Formula; Space group; System; Functional; Remark; Result; experiment
Sc4Al3N7; R3m; -; r²SCAN; -; "calculated density 4.221 g cm⁻³; average nearest-neighbor distance 2.143 Å; cell length a 3.058 Å; cell parameter along the c axis 52.30 Å"; -
Pt2Mo-type VNi2; Immm; -0.5% biaxial strain in the (100) plane; r²SCAN; -; cell volume per atom 11.1 Å^3/atom; unstrained VNi2 (Immm): volume = 11.57 Å³/atom (diffraction)
MnSeO₄; Cmcm, No. 63; AFM, alternating (001) planes; GGA-PBEsol; -; cell volume per atom 12.9 Å^3/atom; MnSeO4 (Pnma): volume = 13.39 Å³/atom (diffraction)
ZrPdSi2; P4/mmm; -; DFT-LDA; -; "electronic density of states near the Fermi level (within about 0.2 eV) 0.469 states/eV per atom; average Fermi velocity 5.323 10⁵ m/s"; -
Al₃AsSb₂; P3m1, No. 156; -; PBEsol0; -; theoretical bandgap 1.65 eV; -
HfSn3O8; P-4m2; -; GW (G0W0@PBE); -; theoretical bandgap 2.48 eV; -
CoMgO₂; P3m1, No. 156; -; MACE-MPA-0 (machine-learned potential); "not the ground state; without LO-TO splitting"; highest optical phonon frequency at Γ 548 1/cm; -
Al₂CuRh; P4/mmm, No. 123; ε_biax = +2% in the (001) plane, all other strains zero; GGA-PBEsol; -; "average nearest-neighbor distance 2.609 Å; minimum first-shell coordination distance d_min of Al 2.608 Å; first-shell Al bond distance (max.) 2.612 Å"; -
Sb₂WO₆; Aea2, No. 41; -; GGA-PBEsol; -; hole eff. mass (directional harmonic avg.) 1.841 m0; -
GaCuAsCl; I2₁2₁2₁, No. 24; -; rSCAN; -; theoretical bandgap 0.50 eV; -
TiHf₃N₄; R-3m, No. 166; +2% (0001) biaxial strain; PET-MAD-S 1.6 (machine-learned potential); -; cell volume per atom 11.4 Å^3/atom; -
Ge₂SSe; -; 2D form, ε = +4% along the shortest lattice translation, zero transverse strain; DFT-LDA; without LO-TO splitting; highest optical phonon frequency at Γ 318 1/cm; -
Pb₂SnPr₂; P4/mbm, No. 127; -; GGA-PBEsol; -; "electronic density of states near the Fermi level (within about 0.2 eV) 3.637 states/eV per atom; spin polarization near EF 84.81 %; largest single-site spin moment (m_max) 2.125 Bohr magnetons"; -
Hf₃S₅Te; -; 2D form; GGA-PBEsol; doubtful; electron affinity χ 4.96 eV; -
NbTaP₂; P3m1, No. 156; -; SevenNet-0 (machine-learned potential); doubtful: it relaxed to a cell whose proportions differ from the given one's by over 8%; cell volume per atom 18.4 Å^3/atom; -
CdSe; P6₃/mmc, No. 194; -; revPBE+D3(BJ); -; elastic Debye temperature θD 180.4 K; CdSe (P63mc): Debye temperature = 180 K